According to PBEsol, wurtzite gallium(III) nitride (+1% biaxial strain parallel to (0001), zero out-of-plane strain) (remark: without LO-TO splitting) has a highest zone-center phonon frequency of 663 cm-1. In experiments on unstrained GaN (P63mc), the highest zone-centre phonon is 692 cm⁻¹ (300 K, inelastic x-ray scattering).